{"formula": "SmAg2Zn", "sg": "R-3m", "xc": "PBEsol", "D_calc [g/cm³]": 8.339, "average nearest-neighbor distance [angstrom]": 2.774, "unit cell dimension a [angstrom]": 4.523, "length of lattice vector c [angstrom]": 14.55, "smallest separation between any silver atom and another atom [angstrom]": 2.684}
{"formula": "MgLu2B6", "sg": "P6_3/mmc", "xc": "r2SCAN", "D_calc [g/cm³]": 7.582, "average nearest-neighbor distance [angstrom]": 2.082, "unit cell dimension a [angstrom]": 5.506, "length of lattice vector c [angstrom]": 7.326}
{"formula": "SrCd2InGe", "sg": "I4mm", "xc": "r2SCAN", "D_calc [g/cm³]": 6.489, "average nearest-neighbor distance [angstrom]": 2.890, "unit cell dimension a [angstrom]": 4.606, "average distance from the Cd site to its 8 nearest neighbors [angstrom]": 3.055}
{"formula": "SnSeHBr", "sg": "R3m", "xc": "r2SCAN+D3(BJ)", "D_calc [g/cm³]": 5.811, "average nearest-neighbor distance [angstrom]": 2.468, "unit cell dimension a [angstrom]": 3.674, "average distance from the Sn site to its 3 nearest neighbors [angstrom]": 2.149}
{"formula": "MnPt6In", "sg": "P4/mmm", "xc": "PBEsol", "D_calc [g/cm³]": 18.30, "average nearest-neighbor distance [angstrom]": 2.738, "unit cell dimension a [angstrom]": 3.931, "length of lattice vector c [angstrom]": 7.870, "average distance from the Mn site to its 12 nearest neighbors [angstrom]": 2.743}
{"formula": "Ti2Cu2GeSiSb2", "sg": "P-4m2", "xc": "r2SCAN", "D_calc [g/cm³]": 6.957, "average nearest-neighbor distance [angstrom]": 2.652, "unit cell dimension a [angstrom]": 3.698, "length of lattice vector c [angstrom]": 9.896, "average distance from the Ti site to its 8 nearest neighbors [angstrom]": 2.770}
{"formula": "V6RuCo", "sg": "Pm-3", "case": "+0.5% uniaxial strain along [001]", "xc": "r2SCAN", "D_calc [g/cm³]": 7.474, "average nearest-neighbor distance [angstrom]": 2.394, "shortest center-to-vertex distance in the Co coordination polyhedron [angstrom]": 2.613, "longest center-to-vertex distance in the Co coordination polyhedron [angstrom]": 2.626, "mean lateral strain ε_lat [%]": -0.121}
{"formula": "Si2SSe3", "sg": "C2/m", "case": "C2/m order with 50% unlike pairs", "xc": "HSE06+D3", "D_calc [g/cm³]": 3.087, "average nearest-neighbor distance [angstrom]": 2.203, "unit cell dimension a [angstrom]": 11.98, "unit cell dimension b [angstrom]": 5.767, "length of lattice vector c [angstrom]": 11.93, "conventional unit cell angle β [degrees]": 121.9}
{"formula": "BiSbSe3", "sg": "C2/m", "xc": "PBEsol", "D_calc [g/cm³]": 7.008, "average nearest-neighbor distance [angstrom]": 2.696, "unit cell dimension a [angstrom]": 17.46, "unit cell dimension b [angstrom]": 4.066, "length of lattice vector c [angstrom]": 7.670, "conventional unit cell angle β [degrees]": 98.84}
{"formula": "SrTiNiAs2", "sg": "F222", "xc": "r2SCAN", "D_calc [g/cm³]": 5.571, "average nearest-neighbor distance [angstrom]": 2.608, "unit cell dimension a [angstrom]": 5.593, "unit cell dimension b [angstrom]": 12.82, "length of lattice vector c [angstrom]": 17.17}
{"formula": "Ti3Zn", "sg": "I4/mmm", "xc": "r2SCAN", "D_calc [g/cm³]": 5.392, "average nearest-neighbor distance [angstrom]": 2.777, "unit cell dimension a [angstrom]": 3.927, "length of lattice vector c [angstrom]": 8.348, "average distance from the Zn site to its 12 nearest neighbors [angstrom]": 2.836}
{"formula": "PdZn2Al", "sg": "P6_3/mmc", "xc": "r2SCAN", "D_calc [g/cm³]": 7.164, "average nearest-neighbor distance [angstrom]": 2.520, "unit cell dimension a [angstrom]": 4.217, "length of lattice vector c [angstrom]": 7.951, "average distance from the Pd site to its 11 nearest neighbors [angstrom]": 2.662}
{"formula": "AuGa2Sb3As6", "sg": "P3m1", "xc": "r2SCAN+D3(BJ)", "D_calc [g/cm³]": 5.719, "average nearest-neighbor distance [angstrom]": 2.552, "unit cell dimension a [angstrom]": 3.915, "length of lattice vector c [angstrom]": 25.18, "average distance from the Au site to its 4 nearest neighbors [angstrom]": 2.515}
{"formula": "Pt3Al5", "sg": "C2/m", "xc": "r2SCAN", "D_calc [g/cm³]": 9.979, "average nearest-neighbor distance [angstrom]": 2.610, "unit cell dimension a [angstrom]": 11.60, "unit cell dimension b [angstrom]": 2.848, "length of lattice vector c [angstrom]": 9.101, "conventional unit cell angle β [degrees]": 127.1}
{"formula": "Mg3ZnIn2P2N8", "sg": "P1", "xc": "HSE06", "D_calc [g/cm³]": 4.782, "average nearest-neighbor distance [angstrom]": 1.808, "unit cell dimension a [angstrom]": 5.224, "unit cell dimension b [angstrom]": 5.631, "length of lattice vector c [angstrom]": 6.398, "average distance from the In site to its 4 nearest neighbors [angstrom]": 2.158}
{"formula": "C5H5Cl3GaN", "sg": "P21/c", "xc": "rVV10", "D_calc [g/cm³]": 1.946, "average nearest-neighbor distance [angstrom]": 1.388, "unit cell dimension a [angstrom]": 6.324, "unit cell dimension b [angstrom]": 15.82, "length of lattice vector c [angstrom]": 9.695, "conventional unit cell angle β [degrees]": 116.1, "experiment": "a = 6.343, b = 15.94 Å (single crystal, 123 K, single-crystal X-ray diffraction, on the paper's own axes)"}
{"formula": "NbCoCu4", "sg": "F-43m", "xc": "r2SCAN", "remark": "doubtful: a missing or small moment may come from starting with too little spin, or none", "D_calc [g/cm³]": 9.162, "average nearest-neighbor distance [angstrom]": 2.479, "unit cell dimension a [angstrom]": 6.652, "average distance from the Co site to its 16 nearest neighbors [angstrom]": 2.787}
{"formula": "cesium hexafluorovanadate(V) (CsVF6)", "sg": "F-43m", "xc": "r2SCAN", "remark": "doubtful", "D_calc [g/cm³]": 2.774, "unit cell dimension a [angstrom]": 8.934}
{"formula": "RhPd", "sg": "I4_1/amd", "xc": "r2SCAN", "D_calc [g/cm³]": 12.12, "average nearest-neighbor distance [angstrom]": 2.726, "unit cell dimension a [angstrom]": 3.855, "length of lattice vector c [angstrom]": 7.718, "average distance from the Pd site to its 12 nearest neighbors [angstrom]": 2.727}
{"formula": "BaNaBiTe3", "sg": "P2_1/m", "xc": "r2SCAN", "D_calc [g/cm³]": 5.823, "average nearest-neighbor distance [angstrom]": 3.115, "unit cell dimension a [angstrom]": 8.672, "unit cell dimension b [angstrom]": 4.726, "length of lattice vector c [angstrom]": 11.16, "conventional unit cell angle β [degrees]": 110.3}
{"formula": "cadmium selenide (CdSe)", "sg": "R-3m", "xc": "HSE06+D3", "D_calc [g/cm³]": 5.700, "average nearest-neighbor distance [angstrom]": 2.633, "unit cell dimension a [angstrom]": 4.422, "length of lattice vector c [angstrom]": 19.75, "average distance from the Se site to its 4 nearest neighbors [angstrom]": 2.690, "experiment": "CdSe (wurtzite, P63mc): density 5.6738 g/cm³ (298 K, X-ray density)"}
{"formula": "C4F6", "sg": "R-3m", "xc": "r2SCAN+D3(BJ)", "D_calc [g/cm³]": 1.975, "average nearest-neighbor distance [angstrom]": 1.312}
{"formula": "YN2", "sg": "Fm-3m", "xc": "PBEsol", "D_calc [g/cm³]": 4.794, "average nearest-neighbor distance [angstrom]": 2.360, "unit cell dimension a [angstrom]": 5.451, "average distance from the Y site to its 8 nearest neighbors [angstrom]": 2.360}
{"formula": "tetrafluorosilane (SiF4)", "sg": "Fdd2", "xc": "rev-vdW-DF2", "D_calc [g/cm³]": 2.255, "average nearest-neighbor distance [angstrom]": 1.581, "unit cell dimension a [angstrom]": 8.749, "unit cell dimension b [angstrom]": 16.12, "length of lattice vector c [angstrom]": 4.346, "average distance from the Si site to its 4 nearest neighbors [angstrom]": 1.581, "experiment": "SiF4 (I-43m): density 2.18 g/cm³"}